With r2SCAN+D3(BJ)-ATM, we obtain for MgAs₂O₆ (#162) an enthalpy of formation of -1.81 eV/atom.

With DFT (LDA), we obtain for Au₃AgCu₂ (#123) (in the unit cell of Pd₃AgCu₂) a near-Fermi-level density of states (DOS, window half-width ≈ 0.2 eV) of 0.252 states/eV per atom.

With DFT (r2SCAN), we obtain for In₂GaAs₂Sb (#164) a lattice parameter a of 3.967 angstrom, a c lattice constant of 10.25 angstrom, a D_calc of 6.785 g/cm^3, a mean NN distance of 2.806 angstrom, a shortest bond length from Sb to its first coordination sphere of 3.077 angstrom and a first-shell Sb bond distance (max.) of 3.077 angstrom.

Calculations on ZrTa5Pd2Zn4 (I4/mmm) with PET-MAD-S 1.6 (machine-learned potential) yield a highest Gamma-point phonon wavenumber of the calculated cell of 227.0 cm^-1.

With HISS, we obtain for SrMgZnAl2 (Imm2) a near-Fermi-level density of states (DOS, window half-width ≈ 0.2 eV) of 0.346 states/eV per atom.

With PBEsol+DMFT, we obtain for Sc₃FeRh₂ (#123) a largest local d moment surviving at long times in the paramagnet of 0.541 μB, a largest instantaneous d-shell magnetic moment of 1.757 μB and a ratio of the quasiparticle effective mass to the band mass of 1.458.

With vdW-DF-cx, we obtain for TiS (P63/mmc) a calculated energy band gap of 0.00 eV.

With r2SCAN+rVV10, we obtain for YGaI4 (C2/m) (remark: without LO-TO splitting) a top zone-centre optical mode of 178 cm^-1.

Calculations on Ni₂Te (#63) with HSE12 yield a near-Fermi-level density of states (DOS, window half-width ≈ 0.2 eV) of 0.394 states/eV per atom.

With r2SCAN+SOC, we obtain for V₂Au (#12) (-1.6% [001] uniaxial strain) a near-Fermi-level density of states (DOS, window half-width ≈ 0.2 eV) of 0.951 states/eV per atom, a strain energy Es of 1.289 meV per atom and a uniaxial stress σ (positive in tension) of -1.715 GPa.

Calculations on ramsdellite TiO₂ (#62) ((100) plane strained biaxially by -1.2%) with hybrid DFT (HSE06) yield a cell volume per atom of 11.2 A^3/atom. In the lab, unstrained TiO2 (Pnma) shows a volume of 11.43 Å³/atom (diffraction).

With optB86b-vdW, we obtain for Rh₃Ir (#221) a minimum optical phonon frequency ω_min at the Γ point (imaginary modes negative) of 157.7 cm^-1.

With DFT (r2SCAN), we obtain for PbGe₅ (#156) an enthalpy of formation of 0.14 eV/atom.

With DFT (r2SCAN), we obtain for NaMg₂AlTe₄ (#121) (external pressure of 1.5 GPa) (remark: doubtful: it relaxed to a cell whose proportions differ from the given one's by over 8%; without LO-TO splitting) a top zone-centre optical mode of 325 cm^-1.

With SevenNet-0 (machine-learned potential), we obtain for Mo5RhAl2 (P-4m2) a G_VRH of 75.69 GPa, a polycrystalline Young's modulus (Hill) of 205.2 GPa, a c11 of 391.3 GPa, a c12 of 168.3 GPa, a c13 of 144.0 GPa and a c33 of 434.4 GPa.

Calculations on YAu (#194) with DFT-PBEsol yield a D_calc of 9.442 g/cm^3, a mean NN distance of 2.930 angstrom, a lattice parameter a of 4.093 angstrom, a c lattice constant of 6.931 angstrom and an average distance from the Au site to its 8 nearest neighbors of 3.064 angstrom.